Calculated properties

We ran PBE on hexagonal Nb2Ni12P7 in No. 174 and found that its lattice parameter a is 9.012 Å and its unit-cell edge length c is 3.481 Å.
When tetragonal Mg6N2PSb in No. 123 (uniaxially strained by -3.6% along [110]) is calculated with PBEsol, the lattice parameter a is 4.180 Å, the unit-cell edge length c is 8.579 Å, the volumetric mass density is 3.622 g/cm^3, the nearest-neighbor distance averaged over all atoms is 2.261 Å, the shortest center-to-vertex distance in the Sb coordination polyhedron is 2.894 Å and the longest Sb–neighbour distance in the first coordination sphere is 3.065 Å.
We ran PBE+D3(BJ) on trigonal In2Ga2SSe3 in No. 156 (uniaxially strained by -1% along [11-20]) and found that its lattice parameter a is 3.845 Å, its unit-cell edge length c is 16.33 Å, its volumetric mass density is 5.101 g/cm^3, its nearest-neighbor distance averaged over all atoms is 2.535 Å, its shortest center-to-vertex distance in the S coordination polyhedron is 2.415 Å and its longest S–neighbour distance in the first coordination sphere is 2.428 Å.
We ran PBEsol on trigonal Cd2Zn6S7Se in No. 156 (+1.6% (0001) biaxial strain) and found that its lattice parameter a is 3.941 Å, its unit-cell edge length c is 25.37 Å, its volumetric mass density is 4.480 g/cm^3, its nearest-neighbor distance averaged over all atoms is 2.359 Å, its shortest center-to-vertex distance in the S coordination polyhedron is 2.316 Å and its longest S–neighbour distance in the first coordination sphere is 2.502 Å.
We ran PBE+U on triclinic Cu4VO4 in No. 2 and found that its lattice parameter a is 5.648 Å, its b is 5.835 Å and its unit-cell edge length c is 8.311 Å.
When cubic SnSTe in No. 216 is calculated with PBE, the lattice parameter a is 11.26 Å, the volumetric mass density is 5.184 g/cm^3 and the nearest-neighbor distance averaged over all atoms is 2.746 Å.
We ran PBE+U on Tl2CoSiO4 in Pc and found that its lattice parameter a is 5.442 Å, its b is 5.783 Å, its unit-cell edge length c is 9.649 Å and its conventional unit-cell parameter β is 123.4 degrees.
When TaMoSe3Te in P3m1 (-1.5% uniaxial strain along [1-100]) is calculated with rev-vdW-DF2, the lattice parameter a is 3.397 Å, the unit-cell edge length c is 13.26 Å, the volumetric mass density is 7.961 g/cm^3, the nearest-neighbor distance averaged over all atoms is 2.597 Å, the shortest center-to-vertex distance in the Se coordination polyhedron is 2.554 Å and the longest Se–neighbour distance in the first coordination sphere is 2.583 Å.
We ran PBE on rhombohedral Li4GaBSb2 in No. 166 (under an applied pressure of 1.5 GPa) and found that its lattice parameter a is 4.556 Å, its unit-cell edge length c is 44.37 Å, its volumetric mass density is 4.395 g/cm^3, its nearest-neighbor distance averaged over all atoms is 2.675 Å, its shortest center-to-vertex distance in the Sb coordination polyhedron is 2.640 Å and its longest Sb–neighbour distance in the first coordination sphere is 3.263 Å.
When K2CoP2 in Cmcm is calculated with PBE, the lattice parameter a is 6.442 Å, the b is 14.55 Å and the unit-cell edge length c is 5.321 Å.
We ran PBE on monoclinic W2MoGeSi5 in No. 8 (+0.75% (001) biaxial strain) and found that its lattice parameter a is 12.24 Å, its b is 4.626 Å, its unit-cell edge length c is 4.575 Å, its volumetric mass density is 8.834 g/cm^3, its nearest-neighbor distance averaged over all atoms is 2.617 Å and its shortest center-to-vertex distance in the Si coordination polyhedron is 2.595 Å.
We ran PBE+U on monoclinic Ag4MnSeO6 in No. 15 and found that its lattice parameter a is 11.24 Å, its b is 11.48 Å, its unit-cell edge length c is 5.290 Å and its conventional unit-cell parameter β is 108.5 degrees.
We ran PBE+U on rhombohedral Rb2LiCr3F12 in No. 166 and found that its lattice parameter a is 7.357 Å and its unit-cell edge length c is 17.93 Å.
When hexagonal TaWAs2Cl2 in No. 187 (under an applied pressure of 8 GPa) is calculated with PBE+D3(BJ), the lattice parameter a is 2.957 Å, the unit-cell edge length c is 13.18 Å, the volumetric mass density is 9.741 g/cm^3, the nearest-neighbor distance averaged over all atoms is 2.594 Å, the shortest center-to-vertex distance in the W coordination polyhedron is 2.503 Å and the longest W–neighbour distance in the first coordination sphere is 2.503 Å.
We ran PBE+U on rhombohedral NaCoAsO4 in No. 148 and found that its lattice parameter a is 5.075 Å and its unit-cell edge length c is 26.75 Å.
We ran PBE on rhombohedral FeNiSi2O6 in No. 148 and found that its lattice parameter a is 5.045 Å, its unit-cell edge length c is 14.79 Å, its volumetric mass density is 4.074 g/cm^3, its nearest-neighbor distance averaged over all atoms is 1.704 Å, its shortest center-to-vertex distance in the Ni coordination polyhedron is 2.116 Å and its longest Ni–neighbour distance in the first coordination sphere is 2.116 Å.
We ran PBEsol on Cd4SeTe3 in R3m and found that its lattice parameter a is 4.522 Å, its unit-cell edge length c is 44.27 Å, its volumetric mass density is 5.791 g/cm^3 and its nearest-neighbor distance averaged over all atoms is 2.744 Å.
We ran PBEsol on rhombohedral NbMo in No. 166 and found that its lattice parameter a is 3.071 Å, its unit-cell edge length c is 12.29 Å, its volumetric mass density is 9.374 g/cm^3 and its nearest-neighbor distance averaged over all atoms is 2.709 Å.
We ran PBE on NiPt in P3m1 and found that its lattice parameter a is 2.707 Å, its unit-cell edge length c is 12.85 Å, its volumetric mass density is 15.50 g/cm^3, its nearest-neighbor distance averaged over all atoms is 2.572 Å, its shortest center-to-vertex distance in the Ni coordination polyhedron is 2.454 Å and its longest Ni–neighbour distance in the first coordination sphere is 2.707 Å.
We ran PBEsol on cubic Ca3NCl3 in No. 221 (under an applied pressure of 0.5 GPa) and found that its lattice parameter a is 5.305 Å, its volumetric mass density is 2.675 g/cm^3, its nearest-neighbor distance averaged over all atoms is 2.653 Å, its shortest center-to-vertex distance in the Ca coordination polyhedron is 2.653 Å, its longest Ca–neighbour distance in the first coordination sphere is 2.653 Å and its ΔV/V0 is -0.893 %.
We ran PBE on tetragonal RbCuMnN2 in No. 115 (under an applied pressure of 6 GPa) and found that its lattice parameter a is 3.532 Å, its unit-cell edge length c is 6.173 Å, its volumetric mass density is 5.003 g/cm^3, its nearest-neighbor distance averaged over all atoms is 2.143 Å, its shortest center-to-vertex distance in the Mn coordination polyhedron is 1.972 Å and its longest Mn–neighbour distance in the first coordination sphere is 1.972 Å.
We ran PBE on orthorhombic W2MoO9 in No. 65 and found that its lattice parameter a is 7.460 Å, its b is 12.89 Å, its unit-cell edge length c is 3.829 Å, its volumetric mass density is 5.480 g/cm^3, its nearest-neighbor distance averaged over all atoms is 1.915 Å and its shortest center-to-vertex distance in the W coordination polyhedron is 1.915 Å.
We ran PBEsol on monoclinic Mg2Zn5O7 in No. 8 (-1.2% (001) biaxial strain) and found that its lattice parameter a is 13.79 Å, its b is 3.199 Å, its unit-cell edge length c is 7.945 Å, its volumetric mass density is 4.945 g/cm^3, its nearest-neighbor distance averaged over all atoms is 1.962 Å and its shortest center-to-vertex distance in the O coordination polyhedron is 1.953 Å.
We ran PBEsol on tetragonal NdZn2Si2 in No. 139 and found that its lattice parameter a is 4.070 Å, its unit-cell edge length c is 10.43 Å, its volumetric mass density is 6.367 g/cm^3, its nearest-neighbor distance averaged over all atoms is 2.557 Å, its shortest center-to-vertex distance in the Zn coordination polyhedron is 2.488 Å and its longest Zn–neighbour distance in the first coordination sphere is 2.488 Å.
When monoclinic SnGeBi2Te5 in No. 8 is calculated with PBEsol, the lattice parameter a is 13.66 Å, the b is 6.181 Å, the unit-cell edge length c is 9.623 Å, the volumetric mass density is 7.094 g/cm^3, the nearest-neighbor distance averaged over all atoms is 2.945 Å and the conventional unit-cell parameter β is 134.1 degrees.
When orthorhombic PdNiSi2 in No. 26 (-2% (100) biaxial strain) is calculated with PBE, the lattice parameter a is 3.484 Å, the b is 5.812 Å, the unit-cell edge length c is 5.302 Å, the volumetric mass density is 6.845 g/cm^3, the nearest-neighbor distance averaged over all atoms is 2.335 Å and the shortest center-to-vertex distance in the Pd coordination polyhedron is 2.400 Å.
We ran PBEsol on In2GaAlN4 in Cm (+0.8% biaxial strain in the (001) plane) and found that its lattice parameter a is 12.43 Å, its b is 3.353 Å, its unit-cell edge length c is 11.57 Å, its volumetric mass density is 6.023 g/cm^3, its nearest-neighbor distance averaged over all atoms is 1.981 Å and its shortest center-to-vertex distance in the N coordination polyhedron is 1.878 Å.
Experiment gives Gd2AlGe2 (C2/c) a = 10.126, b = 5.684, c = 7.768 Å (on the paper's own axes). When monoclinic Gd2AlGe2 in No. 15 is calculated with PBE+U, the lattice parameter a is 10.19 Å, the b is 5.724 Å, the unit-cell edge length c is 7.819 Å and the conventional unit-cell parameter β is 104.8 degrees.
When unstrained ZrN (cubic, Fm-3m) is measured, the density is 7.09 g/cm³ (298 K). When hexagonal ZrN in No. 194 (-4.5% (0001) biaxial strain) is calculated with PBEsol, the lattice parameter a is 3.023 Å, the unit-cell edge length c is 5.587 Å, the volumetric mass density is 7.906 g/cm^3, the nearest-neighbor distance averaged over all atoms is 2.235 Å, the shortest center-to-vertex distance in the N coordination polyhedron is 2.235 Å and the longest N–neighbour distance in the first coordination sphere is 2.235 Å.
Measurements on unstrained Ti5Al2C3 (R-3m) find a = 3.064, c = 48.23 Å (powder, X-ray diffraction). When rhombohedral Ti5Al2C3 in No. 166 (+2% (0001) biaxial strain) is calculated with LDA, the lattice parameter a is 3.084 Å, the unit-cell edge length c is 47.27 Å, the volumetric mass density is 4.214 g/cm^3, the nearest-neighbor distance averaged over all atoms is 2.242 Å, the shortest center-to-vertex distance in the C coordination polyhedron is 2.061 Å and the longest C–neighbour distance in the first coordination sphere is 2.183 Å.
When orthorhombic Cd2ZnTe3 in No. 36 (-1% (010) biaxial strain) is calculated with PBEsol, the lattice parameter a is 4.423 Å, the b is 23.56 Å, the unit-cell edge length c is 7.292 Å, the volumetric mass density is 5.882 g/cm^3, the nearest-neighbor distance averaged over all atoms is 2.683 Å and the shortest center-to-vertex distance in the Zn coordination polyhedron is 2.623 Å.
When trigonal Ge2Ga2O5 in No. 164 (under an applied pressure of 0.5 GPa) is calculated with rev-vdW-DF2, the lattice parameter a is 3.100 Å, the unit-cell edge length c is 12.76 Å, the volumetric mass density is 5.703 g/cm^3, the nearest-neighbor distance averaged over all atoms is 2.130 Å, the shortest center-to-vertex distance in the O coordination polyhedron is 1.920 Å and the longest O–neighbour distance in the first coordination sphere is 2.340 Å.